At the WC level, CdZn₃S₄ [#215] (remark: doubtful: it includes the strain energy of another functional's geometry) shows a formation energy of -0.7 eV/atom.
At the PET-OMat-S (machine-learned potential) level, Pt2Al3 [P-3m1] shows a formation energy of -1.0 eV/atom. In the lab, it shows a formation enthalpy of -475 kJ/mol (quoted from the de Boer and Pretorius compilations).
According to RPBE, ZrHf₂S₆ [#12] (remark: doubtful: it includes the strain energy of another functional's geometry) has a formation energy of -1.6 eV/atom.
According to optB88-vdW, a sheet of Pd2TeSe3 [P21] (1 layer) (remark: doubtful: it includes the strain energy of another functional's geometry) has a formation energy of 0.0 eV/atom.